Computed values

formula  symmetry  case  method  remark  result  measured
ordered Na0.5Li0.5AlO2(010) surface  No. 12  4.3 Å slab  HSE06@PBE  -  computed bandgap energy 4.06 eV  -
Ga5AlAs6  No. 6  -  r²SCAN  -  a 6.943 angstrom; b lattice parameter 4.012 angstrom; c-axis lattice parameter 9.818 angstrom  -
C49 TiSi2(001) surface  No. 63  7.1 Å slab  rVV10  -  mean density of states in a window of roughly ±0.2 eV centred on E_F 0.450 states/eV per atom  -
Si3C  No. 12  substitutional B impurity at the C site (BC), 25% B substitution  revPBE  -  mean density of states in a window of roughly ±0.4 eV centred on E_F 0.113 states/eV per atom  -
BeNi3Al2(010) surface  No. 65  18.0 Å slab  PW91  doubtful: it includes the strain energy of another functional's geometry  surface formation energy 1.57 J m-2  -
Hf3CN2(001) surface  No. 139  13.8 Å slab  PBE  -  work function Φ 2.38 eV  -
corundum-type Ti2O3  R-3c  (0001) surface, 7.0 Å film  r²SCAN  -  work function Φ 3.33 eV  Ti2O3 (R-3c): work function = 3.9 eV (single crystal, (10-12) face, UHV cleaved)
ordered W0.5Mo0.5S1.5Se0.5  No. 8  isolated sheet, 1L nanosheet  LDA  doubtful  hole effective mass m_h* harmonically averaged over directions 0.506 m₀  -
AcN  P63mc  Ba substituting for Ac, 1 in 18  r²SCAN  -  a 4.303 angstrom; c-axis lattice parameter 6.208 angstrom; ⟨d⟩ from the doped site to its 4 NNs 2.730 angstrom; relative change in volume per atom -0.257 %  -
Fe4Co  No. 139  -  MEAM (force field)  -  volume 11.7 Å³ per atom  -
CuAu-type NiPt  -  -  PBEsol  -  mean density of states in a window of roughly ±0.4 eV centred on E_F 1.471 states/eV per atom; spin polarization near the Fermi level -34.49 %; largest local magnetic moment (spin contribution) 0.649 μ_B; Drude ħω_p (rms average over x, y and z) 7.127 eV; free-carrier plasma energy in the ab plane 7.262 eV; ħω_p,c 6.849 eV  Ni0.5Pt0.5 (alloy, Fm-3m): ordered moment = 0.28 μB (for Ni, magnetic diffuse neutron scattering)
TiTaSi2  No. 71  neutral Ta-on-Ti antisite (TaTi), +1% biaxial strain in the (010) plane of the ordered structure, 32-atom supercell  PBEsol  -  mean density of states in a window of roughly ±0.4 eV centred on E_F 0.511 states/eV per atom  -
Cs4PBr  R-3m  (11-20) surface, 9.4 Å film  PBE  -  surface formation energy 0.12 J m-2  -
RuAg2(111) surface  No. 225  10.8 Å slab  LDA  -  net spin moment 0.62 Bohr magnetons per atom  -
AlGa3PSb3  Pm  -  PBEsol  -  formation enthalpy -0.14 eV per atom  -
ordered InAl0.5Ga0.5O3  No. 146  -  PBE  -  electron effective mass 0.24 m₀  -
ordered YSc0.5In0.5N2  No. 119  -  PBE  -  a 4.792 angstrom; c-axis lattice parameter 9.467 angstrom; density ρ 6.012 g/cc; mean NN distance 2.331 angstrom; shortest interatomic distance 2.270 angstrom  -
CrO3  No. 40  substitutional vanadium impurity at the Cr site, 12.5% V substitution  LDA  -  total spin magnetic moment of the cell 1 μ_B; largest local magnetic moment (spin contribution) 0.675 μ_B  -
dhcp La(0001) surface  No. 194  9.1 Å slab  revPBE  -  mean density of states in a window of roughly ±0.2 eV centred on E_F 2.085 states/eV per atom  -
PtTeSe  -  sheet  PBEsol  -  a 3.840 angstrom; mean NN distance 2.578 angstrom; distance between the outermost atomic planes 2.671 angstrom; average nearest-neighbor distance around Te (CN = 3) 2.621 angstrom  -
As2S3  No. 2  -  PBE+D2  doubtful: it includes the strain energy of another functional's geometry  formation enthalpy -0.14 eV per atom  As2S3 (α, orpiment, P21/c): formation enthalpy = -85.8 kJ/mol (298.15 K)
ordered Ba0.5Sr0.5TiO3  No. 107  -  PBE  doubtful: the cell and its end members may not have kept one structure  ΔH_mix relative to BaTiO3 (P4mm) and SrTiO3 (P4mm) 6.787 meV atom⁻¹  -
WB  No. 15  neutral vacancy on the W sublattice (VW), 32-site supercell, μ_B at the B-rich limit  r²SCAN  doubtful: it includes the strain energy of another functional's geometry  E_f 0.33 eV  -
SrPdPtAs2  No. 67  substitutional Zn impurity at the Pt site (ZnPt), 1 out of 6  PBEsol  -  mean density of states in a window of roughly ±0.4 eV centred on E_F 0.433 states/eV per atom  -
InZrCN  -  (110) thin film, around 9 Å in thickness, indices relative to the ordered structure's axes, outermost In exchanged for Tl  PBEsol  -  mean density of states in a window of roughly ±0.2 eV centred on E_F 0.374 states/eV per atom  -
MgSn3O4  No. 25  -  r2SCAN+rVV10  -  computed bandgap energy 0.55 eV  -
MoSeTe  No. 6  -  rev-vdW-DF2  -  mean density of states in a window of roughly ±0.4 eV centred on E_F 0.350 states/eV per atom  -
InGa4AlN6  P3  -  PBEsol  -  computed bandgap energy 1.77 eV  -
MgGa3  No. 194  neutral Mg-on-Ga antisite (MgGa), 24 atoms/cell  r²SCAN  -  average outward breathing displacement of the defect's nearest neighbours 0.025 angstrom; largest displacement magnitude among host-lattice atoms 0.136 angstrom  -
ordered Hf0.5Zr0.5Se2  No. 12  isolated sheet, N = 2 layers  PBE+D3(BJ)  -  mean NN distance 2.673 angstrom; distance between the outermost atomic planes 9.266 angstrom; mean spacing of neighbouring layers 6.079 angstrom  -
alpha-cristobalite SiO2  P43212  (100) surface, 5.0 Å film  r2SCAN+D3(BJ)  -  ionization energy 8.95 eV  SiO2 (amorphous): ionisation energy = 9.4 eV
Ba2MnCoO6  P-3m1  -  r²SCAN  -  formation enthalpy -2.33 eV per atom  -